{"formula": "D03 Fe3Ga", "sg": "Fm-3m", "xc": "PBE", "remark": "without LO-TO splitting", "highest optical phonon frequency at Γ [cm⁻¹]": 274}
{"formula": "HgMgS2", "sg": "Cm", "xc": "PBE", "heat of formation [eV/atom]": -0.79}
{"formula": "iridium monosilicide (IrSi)", "sg": "Pm-3m", "measured": "IrSi (Pnma): formation enthalpy = -129 kJ/mol", "xc": "PBEsol", "heat of formation [eV/atom]": -0.33}
{"formula": "GdMn2Sb2", "sg": "P-3m1", "case": "at 6 GPa", "xc": "PBE", "ΔV/V_0 [%]": -13.17}
{"formula": "TaTi3Si4", "sg": "Pmmm", "xc": "r2SCAN", "heat of formation [eV/atom]": -0.45}
{"formula": "Tl3SbTe3", "sg": "R3m", "case": "applied [1-100]–[0001] shear of +1.5%", "xc": "PET-MAD-S 1.6 (machine-learned potential)", "strain energy [meV/atom]": 0.125, "shearing stress [GPa]": 0.075}
{"formula": "La2FeSiO6", "sg": "P-1", "xc": "PBE+U", "unit cell dimension a [Å]": 5.390, "b [Å]": 5.439, "c [Å]": 5.459}
{"formula": "mercuric telluride (HgTe)", "sg": "F-43m", "case": "-0.8% strain applied along the [110] axis", "xc": "MACE-MPA-0 (machine-learned potential)", "lowest zone-center optical phonon frequency (negative if imaginary) [cm⁻¹]": 95.70}
{"formula": "Al2PAs", "sg": "P-4m2", "xc": "GFN1-xTB (tight binding)", "isotropic shear modulus μ (Hill approximation) [GPa]": 33.45, "modulus of elasticity (Hill average) [GPa]": 86.40, "elastic modulus C11 [GPa]": 122.2, "elastic modulus C12 [GPa]": 31.47, "elastic modulus C13 [GPa]": 54.08, "elastic modulus C33 [GPa]": 97.71}
{"formula": "Ga3BP3Sb", "sg": "Pmm2", "xc": "r2SCAN", "heat of formation [eV/atom]": -0.22}
{"formula": "altaite (lead(II) telluride)", "case": "under 2 GPa", "measured": "PbTe (rock salt, Fm-3m) at ambient pressure: band gap = 0.19 eV (4 K, earlier experiment)", "xc": "HSE06@PBE", "theoretical bandgap energy [eV]": 0.88}
{"formula": "W3MoSi8", "sg": "C2/m", "case": "(001) biaxial strain, ε = +1.5%", "xc": "PBEsol", "maximum first-shell Mo–neighbour separation r_max [Å]": 2.643, "ε_⊥ (normal to the (001) plane) [%]": -0.559}
{"formula": "Sn2BiNbO6", "sg": "P4/mmm", "xc": "PBEsol", "crystal density [g/cc]": 7.156, "average nearest-neighbour interatomic distance [Å]": 2.209, "unit cell dimension a [Å]": 4.194, "c [Å]": 8.381, "mean Sn-site bond distance (CN = 12) [Å]": 2.966}
{"formula": "SnPb3Te4", "sg": "R3m", "measured": "Sn0.25Pb0.75Te (alloy, Fm-3m): highest zone-centre phonon = 35.7 cm⁻¹ (film, 300 K, infrared reflectivity)", "xc": "optB88-vdW", "remark": "without LO-TO splitting", "highest optical phonon frequency at Γ [cm⁻¹]": 76}
{"formula": "CsLiSnN2", "sg": "P-4m2", "xc": "PBEsol", "electron effective mass [m0]": 0.20}
{"formula": "zinc-blende cadmium sulphide", "case": "+1.5% biaxial strain in (110), no Poisson relaxation", "xc": "PBEsol", "lowest zone-center optical phonon frequency (negative if imaginary) [cm⁻¹]": 220.4}
{"formula": "GeBi3SbTe7", "sg": "P3m1", "case": "+3% biaxial strain in the (0001) plane", "xc": "rev-vdW-DF2", "ε_⊥ (normal to the (0001) plane) [%]": -3.214}
{"formula": "SrZrZn4Sb4", "sg": "P2/m", "case": "+3% biaxial strain in the (001) plane", "xc": "PET-OMat-S (machine-learned potential)", "strain energy [meV/atom]": 5.673, "average in-plane stress (tensile positive) [GPa]": 1.307}
{"formula": "palladium silicide (Pd2Si)", "sg": "Pnma", "xc": "SevenNet-0 (machine-learned potential)", "bulk modulus B_0 [GPa]": 168}
{"formula": "K2TaNbO6", "sg": "P4/mmm", "case": "+3% strain applied along the [100] axis", "xc": "PET-OMat-S (machine-learned potential)", "remark": "without LO-TO splitting", "highest optical phonon frequency at Γ [cm⁻¹]": 798}
{"formula": "hexagonal molybdenum phosphide", "xc": "LDA", "D(E) averaged from about 0.2 eV below to about 0.2 eV above E_F [states/eV per atom]": 0.376, "mean Fermi velocity ⟨v_F⟩ [10⁵ m/s]": 6.404}
{"formula": "copper indium telluride (CuInTe2)", "sg": "R3m", "case": "(0001) biaxial strain, ε = -0.8%", "measured": "unstrained CuInTe2 (I-42d): volume = 29.33 Å³/atom (diffraction)", "xc": "PBEsol", "V/N [Å³ per atom]": 29.0}
{"formula": "PdNiGeSi", "sg": "Pm", "xc": "r2SCAN", "V/N [Å³ per atom]": 14.1}
{"formula": "LiAgF2", "sg": "I-42d", "xc": "r2SCAN", "average electronic part of the relative permittivity": 2.587, "zero-frequency electronic refractive index (directional average)": 1.608}
{"formula": "CdC6", "sg": "P6/mmm", "xc": "PBE", "unit cell dimension a [Å]": 4.272, "c [Å]": 8.357, "crystal density [g/cc]": 2.320, "average nearest-neighbour interatomic distance [Å]": 1.829}
{"formula": "Nb2RuIrO8", "sg": "Cmmm", "case": "+1.5% uniaxial strain along [010]", "xc": "PBE", "D(E) averaged from about 0.4 eV below to about 0.4 eV above E_F [states/eV per atom]": 0.483, "spin polarization near E_F [%]": -26.89, "maximum site-projected spin moment [Bohr magnetons]": 0.685, "strain energy [meV/atom]": 2.714, "applied uniaxial stress (σ > 0 for tension) [GPa]": 5.294}
{"formula": "YScInN3", "sg": "P-3m1", "case": "P-3m1 order with 33% unlike pairs", "xc": "PBEsol", "heat of formation [eV/atom]": -1.24}
{"formula": "Mg2SnSiO6", "sg": "R3", "case": "+3% biaxial strain in (0001), no Poisson relaxation", "xc": "SevenNet-0 (machine-learned potential)", "strain energy [meV/atom]": 24.49, "average in-plane stress (tensile positive) [GPa]": 12.00}
{"formula": "cubic Sr2NiWO6", "sg": "Fm-3m", "case": "-2.4% biaxial strain in the (111) plane, other dimensions held", "xc": "PBEsol", "average nearest-neighbour interatomic distance [Å]": 2.065, "minimum distance from Sr to its nearest neighbors [Å]": 2.706, "maximum first-shell Sr–neighbour separation r_max [Å]": 2.750}
{"formula": "delafossite LaCuO2", "sg": "R-3m", "case": "-0.75% biaxial strain in the (0001) plane", "xc": "MACE-MPA-0 (machine-learned potential)", "strain energy [meV/atom]": 1.114, "average in-plane stress (tensile positive) [GPa]": -1.279}
{"formula": "LiAuTe", "sg": "Fddd", "xc": "PBE", "bulk modulus B_0 [GPa]": 23}
{"formula": "fluorite-type PtSn2", "xc": "LDA", "D(E) averaged from about 0.2 eV below to about 0.2 eV above E_F [states/eV per atom]": 0.374, "mean Fermi velocity ⟨v_F⟩ [10⁵ m/s]": 8.785}